According to DSH, RbKAuAs (P21/m, monoclinic) ((010) plane strained biaxially by -1.5%) has a calculated minimum direct band gap of 2.033 eV. At the vdW-DF-C09 level, La2BiO2 (I4/mmm, tetragonal) shows a N(E) within ~0.4 eV of EF of 0.165 states/eV per atom. According to PET-OMat-S (machine-learned potential), Na2AsPS4 (P1, triclinic) has a bulk modulus K of 16 GPa. At the PET-OMAD-S (machine-learned potential) level, AuHg2InTe4 (I-42m) (remark: without LO-TO splitting) shows an ω_max(Γ) of 157 cm^-1. At the HSE06 level, δ-WN (P-6m2) (+0.75% shear strain between [0001] and [1-100]) shows a lowest Γ-point phonon frequency excluding acoustic modes (imaginary reported as negative) of 481.3 cm^-1. At the PET-OMAD-S (machine-learned potential) level, InAl2P3 (P3m1, trigonal) (under 3 GPa) shows an average κL at 300 K of 27.30 W/m-K, a κph(300 K) perpendicular to the c axis of 32.55 W/m-K, a lattice thermal conductivity in the c direction at 300 K of 16.79 W/m-K and an orientation-averaged phonon thermal conductivity at 300 K for isotopically pure material of 27.34 W/m-K. According to SevenNet-0 (machine-learned potential), tetragonal silver indium disulfide (+2% axial strain in the [100] direction) has an energy relative to the unstrained structure of 0.733 meV per atom and a uniaxial tensile stress (negative in compression) of 0.468 GPa. At the PBEsol level, Y2SnC (R-3m) shows a ΔEf of -0.61 eV/atom. According to r2SCAN, MnVCo6Al4 (I4/mmm, tetragonal) (remark: doubtful) has a total magnetic moment per atom of 0.54 μB/atom. At the r2SCAN level, Au6MgAl (Fm-3m, cubic) shows a lowest Γ-point phonon frequency excluding acoustic modes (imaginary reported as negative) of -27.68 cm^-1. At the PBEsol level, L12 PtCu3 ((001) plane strained biaxially by +1.2%) shows a N(E) within ~0.2 eV of EF of 0.473 states/eV per atom, an energy relative to the unstrained structure of 1.598 meV per atom and a mean in-plane stress (negative in compression) of 1.847 GPa. At the HSEsol+SOC level, chalcopyrite zinc germanium diphosphide (remark: without LO-TO splitting) shows an ω_max(Γ) of 410 cm^-1. Experiment gives it a highest zone-centre phonon of 399 cm⁻¹ (optical phonon spectroscopy).